rock-salt SnAs (Fm$\bar{3}$m), -1% [001] uniaxial strain; PBEsol+SOC; density of electronic states g(E) within roughly 0.2 eV on either side of the Fermi level 0.309 states/eV per atom; mean Fermi speed 15.03 10⁵ m/s
CsCl-type RuSi (Pm-3m); PBE (remark: doubtful); density of electronic states g(E) within roughly 0.2 eV on either side of the Fermi level 0.140 states/eV per atom
PdTe2 (P-3m1); PBE; density of electronic states g(E) within roughly 0.2 eV on either side of the Fermi level 0.495 states/eV per atom; mean Fermi speed 6.298 10⁵ m/s
Zr$_2$MoN (P6$_3$/mmc); PBEsol; density of electronic states g(E) within roughly 0.2 eV on either side of the Fermi level 1.008 states/eV per atom
rock-salt ZrN, +0.75% [110]/[001] shear strain; PBE; density of electronic states g(E) within roughly 0.2 eV on either side of the Fermi level 0.341 states/eV per atom; mean Fermi speed 9.962 10⁵ m/s; Drude plasma energy ħω_p averaged over directions 8.688 eV; direction-averaged resistivity scaling figure of merit (ρ$_{0λ}$) 6.707 10⁻¹⁶ Ω m²; ΔE vs. the undeformed cell 0.250 meV atom⁻¹; shear stress τ 0.899 GPa [expt.: ZrN (Fm-3m): plasma energy = 7.66 eV (film, 295 K, Drude-Lorentz fit to published optical spectra)]
Heusler ScCu$_2$In; r²SCAN; density of electronic states g(E) within roughly 0.2 eV on either side of the Fermi level 0.342 states/eV per atom; mean Fermi speed 6.402 10⁵ m/s
CaCu5-type LaCu5 (P6/mmm); PBEsol; density of electronic states g(E) within roughly 0.2 eV on either side of the Fermi level 0.661 states/eV per atom; Drude plasma energy ħω_p averaged over directions 4.939 eV; free-carrier plasma energy in the ab plane 3.988 eV; Drude ħω_p (c-axis component) 6.432 eV; direction-averaged resistivity scaling figure of merit (ρ$_{0λ}$) 10.53 10⁻¹⁶ Ω m²; ρ$_{0λ}$ within the basal plane 14.47 10⁻¹⁶ Ω m²
AgCuSn (F-43m); revPBE; density of electronic states g(E) within roughly 0.2 eV on either side of the Fermi level 0.374 states/eV per atom; mean Fermi speed 11.13 10⁵ m/s